TiCr2Si6 (space group C222) was studied in PBE, where its atomic volume equals 12.7 Å3/atom.

BaAg2Te2 (space group Pnma) was studied in r2SCAN+rVV10, where its atomic volume equals 29.7 Å3/atom.

Hf4NiCu (space group I422) was studied in PBE, where its atomic volume equals 18.3 Å3/atom.

CdCaO2 (space group I41/amd) was studied in r2SCAN, where its atomic volume equals 13.3 Å3/atom.

KLuSe2 (space group Fd-3m) was studied in r2SCAN, where its atomic volume equals 27.5 Å3/atom.

PdK2C4 (space group P-3m1) was studied in r2SCAN, where its atomic volume equals 24.8 Å3/atom.

FeBr2Cl (space group C2/c) was studied in r2SCAN+U+rVV10, where its atomic volume equals 24.1 Å3/atom.

yttrium iodide (space group P63/mmc) was studied in HSE06+D3, where its atomic volume equals 44.6 Å3/atom. Measurements on YI3 (R-3) find a volume of 42.23 Å³/atom (293 K, diffraction).

Within r2SCAN, IrLa2O6 (space group P21/c) is found to have an atomic volume of 13.6 Å3/atom.

Ba2LiNaH6 (space group R-3m) was studied in r2SCAN, where its atomic volume equals 14.0 Å3/atom.

Within r2SCAN+U, NaNiGaF6 (space group P-31c) is found to have an atomic volume of 12.3 Å3/atom.

Be7Os8Ni8Ta6 (space group Fm-3m) was studied in r2SCAN, where its atomic volume equals 12.3 Å3/atom.

Within r2SCAN+rVV10, Tl3SbTeSe2 (space group P21) is found to have an atomic volume of 31.7 Å3/atom.

Within r2SCAN, CdHgK (space group Ima2) is found to have an atomic volume of 31.1 Å3/atom.

gamma-lithium metaborate was studied in r2SCAN+rVV10, where its atomic volume equals 7.1 Å3/atom. When LiBO2 (P21/c) is measured, the volume is 9.26 Å³/atom (diffraction).

Within r2SCAN, InSiI5 (space group P21/m) is found to have an atomic volume of 44.2 Å3/atom.

C3H7O3Br (space group P1) was studied in r2SCAN+D4, where its atomic volume equals 11.1 Å3/atom.

SnMgTl2Te4 (space group I-42m) was studied in HSE06, where its atomic volume equals 33.6 Å3/atom.

Within r2SCAN, La3SiTe6 (space group P2/m) is found to have an atomic volume of 40.1 Å3/atom.

Ga2BeO4 (space group Fd-3m) was studied in PBE, where its atomic volume equals 9.3 Å3/atom.

Ir7Sc4Si6 (space group Im-3m) was studied in PBEsol, where its atomic volume equals 15.0 Å3/atom.

Tl2Hg3Se4 (space group Pbcn) was studied in r2SCAN+rVV10, where its atomic volume equals 28.2 Å3/atom. Experiment gives Tl2Hg3Se4 (C2/c) a volume of 27.26 Å³/atom (293 K, diffraction).

RuCo6Li13O20 (space group Cm) was studied in r2SCAN+U, where its atomic volume equals 8.1 Å3/atom.

Ca2Pt2Ge (space group C2/c) was studied in PBE, where its atomic volume equals 21.5 Å3/atom.

FeRbTe2 (space group Cccm) was studied in r2SCAN+rVV10, where its atomic volume equals 33.6 Å3/atom.

Within r2SCAN+rVV10, ZnGdI5 (space group C2/m) is found to have an atomic volume of 40.3 Å3/atom.

Within r2SCAN+rVV10, ScIrS3 (space group Pnma) is found to have an atomic volume of 17.1 Å3/atom.

SnCdCa2S4 (space group Pmmm) was studied in vdW-DF-cx, where its atomic volume equals 22.3 Å3/atom.

Sr2AlNbO6 (space group Fm-3m) was studied in r2SCAN, where its atomic volume equals 11.8 Å3/atom.

SnYF7 (space group P21/m) was studied in PBE, where its atomic volume equals 15.6 Å3/atom. In the lab, SnYF7 (P21) shows a volume of 14.43 Å³/atom (293 K, diffraction).

Se2Br (space group Cm) was studied in r2SCAN+D4, where its atomic volume equals 34.1 Å3/atom.

Within r2SCAN+U, Mn2TeO6 (space group P21212) is found to have an atomic volume of 10.9 Å3/atom.